Calculated properties

[TM] orthorhombic Al8 Cu3 Ti1 [C222, orthorhombic], at 6 GPa: density of states within about 0.4 eV of the Fermi energy = 0.388 states/eV per atom
[DFT-r2SCAN] Co3CuPtNi3 [Fmmm]: V/N = 11.6 Å^3/atom
[r²SCAN+SOC] orthorhombic Rh1 Ti1 [Pmma, orthorhombic]: V/N = 14.7 Å^3/atom; vs measured: Rh1 Ti1 (P4/mmm): volume = 14.95 Å³/atom (diffraction)
[DFT-r2SCAN] Ti5Al3 [Cmmm]: density of states within about 0.2 eV of the Fermi energy = 0.785 states/eV per atom